[DFT (r2SCAN)] Ba₂La₂Cu₂Se₃S₃ in Pm, no. 6, +4.5% (001) biaxial strain, out-of-plane dimension fixed: calculated bandgap = 1.21 eV
[SevenNet-0 (machine-learned potential)] Sr₂CdSeO₆ in Fm3̄m, no. 225: v_L (polycrystal) = 5.413 km s⁻¹, v_t (polycrystal) = 2.666 km s⁻¹, Debye temperature Θ_D from the average sound velocity = 376.8 K
[DFT (PBEsol)] Sr2CuO3 in Immm, +1.5% biaxial strain in the (100) plane: mean density of states in a window of roughly ±0.2 eV centred on E_F = 0.121 states/eV per atom, strain energy E_s = 4.866 meV atom⁻¹, average in-plane stress (tensile positive) = 3.868 GPa
[hybrid DFT (HSE06)] WSSe in P6̄m2, no. 187, +1% (0001) biaxial strain, out-of-plane dimension fixed: calculated bandgap = 0.95 eV [measured: WSSe (P3m1): optical gap = 1.89 eV (film, 1 layer, 4 K, reflectance contrast and photoluminescence)]